Formula & Symmetry & System & Functional & Remark & Calculated energy gap [eV] & lab value \\
\hline
cubic barium zirconate & - & - & GW (G0W0 from PBE) & - & 4.60 & band gap = 5.3 eV (cubic perovskite) \\
Hf₂TiGeO₈ & Cm & biaxially strained by +1% in the (001) plane, cell otherwise fixed & optB88-vdW & - & 2.92 & - \\
LiSbS2 & C2/c & +1.6% uniaxial strain along [010] & DFT (LDA) & - & 0.00 & - \\
Sr2SnZrS2O4 & I4/m & - & DFT (PBE) & - & 2.71 & - \\
CdZn₄SSe₄ & Imm2 & sheared by +3.6% between the [001] and [100] axes & GLLB-SC & - & 2.10 & - \\
Ag₂GaAlO₄ & C2/m & P = 15 GPa & PBE+D3(BJ) & - & 0.66 & - \\
LiAgO & P4/mmm & - & DFT (r2SCAN) & - & 0.00 & - \\
cubic barium titanate & - & -2.4% isotropic strain within the (001) plane & PBE0 & - & 3.98 & unstrained BaTiO3 (Pm-3m): band gap = 3.41 eV (thermal gap from high-temperature equilibrium conductivity (above 600 C), conductivity minimum vs PO2) \\
Ga₅AlN₆ & Cm & P = 7.5 GPa & rSCAN & - & 2.93 & - \\
α-PbO2-type SnO2 & Pbcn & at 8 GPa & HSEsol & - & 3.06 & SnO2 (Pbcn): band gap = 3.74 eV (film, optical transmission) \\
ordered Ga₀.₇₅Al₀.₂₅N & P3m1 & - & DFT (r2SCAN) & - & 2.77 & Ga0.75Al0.25N (alloy, amorphous): optical gap = 4.1 eV (film, from transmission cutoff near 300 nm, UV-visible transmission) \\
SnSi₅Ge₆ & Pmm2 & +1.5% strain applied along the [010] axis & PBE0@PBE & doubtful: the step to a band edge, which was taken from another method's bands, may not hold here & 1.28 & - \\
Nb2CN & Pmmn & +1% uniaxial strain along [001] & DFT (r2SCAN) & - & 0.00 & - \\
HfZrSi₂O₈ & I4̄ & -2% strain applied along the [001] axis & DFT (PBE) & - & 4.41 & - \\
RuCoNi & P2₁/m & +0.5% isotropic strain within the (100) plane & DFT (PBE) & - & 0.00 & - \\
SnCdO₂ & P4mm & P = 3 GPa & HSE06@PBE & - & 0.83 & - \\
CaMg₂As₂ & P3̄m1 & - & HSE06@PBE & - & 2.00 & - \\
HfVW & Imma & - & DFT (PBEsol) & - & 0.00 & - \\
ordered Hf₀.₁₂₅Ti₀.₈₇₅Si & Pmmm & - & DFT (PBEsol) & - & 0.00 & - \\
La₂AlAs₃ & P6̄m2 & P = 1 GPa & DFT (PBEsol) & - & 0.00 & - \\
MgBeZn₂S₄ & R3m & +2.4% strain applied along the [11̄00] axis & hybrid DFT (HSE06) & - & 3.89 & - \\
Zr₃O & R3̄c & - & PW91 & - & 0.00 & - \\
Na₂La₂Si₃O₁₀ & I4/mmm & -2.4% isotropic strain within the (001) plane & B3LYP & - & 4.28 & - \\
InGaCdO₄ & R3m & - & DFT (LDA) & - & 0.64 & - \\